{"compound": "Mg5Au", "space_group": "R32", "method": "GGA-PBE", "volume [A^3/atom]": 20.4}
{"compound": "HfZrSnS6", "space_group": "P3m1", "system": "cell parameters taken from HfZrSnSe6", "method": "PBE+D3(BJ)", "theoretical lowest direct bandgap [eV]": 1.583}
{"compound": "Co", "space_group": "Fm-3m", "system": "spins ferromagnetic", "method": "GGA-PBE", "net spin moment [μB/atom]": 1.62, "experimental value": "Co (fcc, Fm-3m): saturation moment per atom = 1.753 μB (0 K)"}
{"compound": "Bi4Sb2Te9", "space_group": "C2/m", "method": "PBE+D3(BJ)", "unit-cell parameter a [Å]": 22.60, "length of lattice vector b [Å]": 4.346, "cell parameter along the c axis [Å]": 11.25, "D_calc [g/cm^3]": 7.479, "average nearest-neighbor distance ⟨dNN⟩ [Å]": 3.065, "angle β between the conventional lattice vectors a and c [°]": 116.5}
{"compound": "In3GaSe4", "system": "sheet, +1% biaxial strain in its plane", "method": "GLLB-SC", "theoretical lowest direct bandgap [eV]": 2.672}
{"compound": "PtMnSi", "space_group": "F-43m", "method": "GGA-PBE", "Debye temperature from elastic wave velocities [K]": 232.3, "experimental value": "PtMnSi (orthorhombic TiNiSi-type, Pnma): Debye temperature = 314 K (calorimetric, relaxation calorimetry)"}
{"compound": "Ga3PAs2", "space_group": "Pmn2_1", "method": "GFN1-xTB (tight binding)", "volume [A^3/atom]": 23.5}
{"compound": "nickel monosilicide", "space_group": "F-43m", "method": "RPBE", "electronic DOS in a window of about ±0.2 eV centered on the Fermi energy [states/eV per atom]": 0.496, "⟨vF⟩ [10⁵ m/s]": 8.267}